[revTPSS] ScTa2CN2 in R-3m: mean atomic volume = 11 Å³ per atom
[r2SCAN+rVV10] Sc7InSn4Se16 in R3m: mean atomic volume = 25 Å³ per atom
[r2SCAN meta-GGA] beryllium niobium nitride Be₃Nb₂N₄ in P-3m1, trigonal: mean atomic volume = 9 Å³ per atom
[r2SCAN+U] Ni₅GeO₄(BO₃)₂ in Pnma, orthorhombic: mean atomic volume = 9 Å³ per atom
[HSE06 hybrid DFT] MgAs2O4 in P42/mbc: mean atomic volume = 14 Å³ per atom
[r2SCAN meta-GGA] calcium palladium hydride Ca₂Pd₆H in Fm-3m, cubic: mean atomic volume = 15 Å³ per atom
[r2SCANh] BaZn2N2 in I41/amd: mean atomic volume = 18 Å³ per atom
[r2SCAN+U] potassium gallium vanadium oxide K₂GaV₃O₁₀ in Pna2₁, orthorhombic: mean atomic volume = 14 Å³ per atom
[r2SCAN meta-GGA] Sr-Ni-Cu compound Sr₄NiCu₃ in P-6m2, hexagonal: mean atomic volume = 31 Å³ per atom
[r2SCAN meta-GGA] gallium zirconium nitride GaZr₄N₃ in P6₃/mmc, hexagonal: mean atomic volume = 14 Å³ per atom
[r2SCAN+rVV10] rubidium potassium indium arsenide RbK₂InAs₂ in Pbcm, orthorhombic: mean atomic volume = 34 Å³ per atom
[r2SCAN meta-GGA] NaCa₂PbSe₃Br in Pmmm, orthorhombic: mean atomic volume = 27 Å³ per atom
[r2SCAN+rVV10] rubidium sodium arsenide RbNa₂As in Fm-3m, cubic: mean atomic volume = 26 Å³ per atom
[HSE06 hybrid DFT] bismuth tantalate (BiTaO₄) in Pnna, orthorhombic: mean atomic volume = 14 Å³ per atom [lab value: volume = 13.72 Å³/atom (diffraction)]
[r2SCANh] Li-Nb-Tc-Bi compound LiNbTcBi in F-43m, cubic: mean atomic volume = 17 Å³ per atom
[r2SCAN meta-GGA] La₂SnO₂S₂ in R-3m, rhombohedral: mean atomic volume = 21 Å³ per atom
[r2SCAN+rVV10] YScO₂(O₂) in Cm, monoclinic: mean atomic volume = 12 Å³ per atom
[r2SCAN+U] Cs₃Mg₃TaW₃O₁₆ in R3c, rhombohedral: mean atomic volume = 18 Å³ per atom
[r2SCANh] platinum titanium oxide PtTiO₄ in Cmmm, orthorhombic: mean atomic volume = 11 Å³ per atom
[r2SCAN+rVV10] K4Pt in Cmcm: mean atomic volume = 55 Å³ per atom
[r2SCAN meta-GGA] tantalum pentoxide (Ta₂O₅) in Pmmn, orthorhombic: mean atomic volume = 14 Å³ per atom [lab value: Ta2O5 (Pmmm): volume = 12.73 Å³/atom (diffraction)]
[r2SCAN meta-GGA] CaLaRu in P4/mmm: mean atomic volume = 30 Å³ per atom
[HSE06 hybrid DFT] GaGe₈As in Imm2, orthorhombic: mean atomic volume = 23 Å³ per atom
[r2SCAN meta-GGA] K₆Ta₃Nb₃O₁₂(BO₃)₄ in Pmc2₁, orthorhombic: mean atomic volume = 13 Å³ per atom
[r2SCAN meta-GGA] tungsten monoboride (WB) in Pnma, orthorhombic: mean atomic volume = 10 Å³ per atom [lab value: WB (I41/amd): volume = 10.27 Å³/atom (diffraction)]
[DFT (PBEsol)] Zr₂CTe in R-3m, rhombohedral: mean atomic volume = 18 Å³ per atom
[r2SCAN+U] tantalum vanadium oxide TaVO₄ in I4₁/a, tetragonal: mean atomic volume = 11 Å³ per atom
[r2SCAN+rVV10] NaBaTiNbO₆ in R3m, rhombohedral: mean atomic volume = 13 Å³ per atom
[r2SCAN meta-GGA] BaLaNbVO₆ in C2/m, monoclinic: mean atomic volume = 13 Å³ per atom
[r2SCAN meta-GGA] Mg-Hg compound MgHg₃ in Pm-3m, cubic: mean atomic volume = 22 Å³ per atom
[r2SCAN+rVV10] Au-Sn compound Au₃Sn in Pm-3m, cubic: mean atomic volume = 19 Å³ per atom
[r2SCAN+U] indium vanadium oxide InV₃O₈ in P1, triclinic: mean atomic volume = 12 Å³ per atom